Simulation summary

formula, symmetry, system, method, remark, result, lab value
Si2GeSn, P3m1, +2.4% biaxial strain in the (10-10) plane, PBEsol, -, calculated bandgap energy 0.00 eV, -
Au4InBi, "R3, rhombohedral", -, r²SCAN, -, mean atomic volume 20.8 Å³ per atom, -
wurtzite BP, -, -, PET-MAD-S 1.6 (machine-learned potential), -, incompressibility 168 GPa, "BP (zinc blende, F-43m): bulk modulus 174 GPa (powder, 300 K, XRD in diamond anvil cell)"
Sc2InGaO6, P-6m2, -, PBE, doubtful: it includes the strain energy of another functional's geometry, formation enthalpy -2.52 eV/atom, -
RuCoSi4, "R-3m, rhombohedral", -, MACE-MPA-0 (machine-learned potential), doubtful: it relaxed to a cell whose proportions differ from the given one's by over 8%; without LO-TO splitting, highest phonon wavenumber at q = 0 (without LO–TO splitting) 334 cm^-1, -
Pb2HfNbO6, "Pmm2, orthorhombic", -, PBEsol, -, mean atomic volume 13.7 Å³ per atom, -
VTe2, -, "two-dimensional structure, lattice fixed to that of MoTe2", PBEsol, -, workfunction 5.03 eV, -
Pb2LaNbO6, "Pmm2, orthorhombic", -, PBE, -, mean atomic volume 18.3 Å³ per atom, -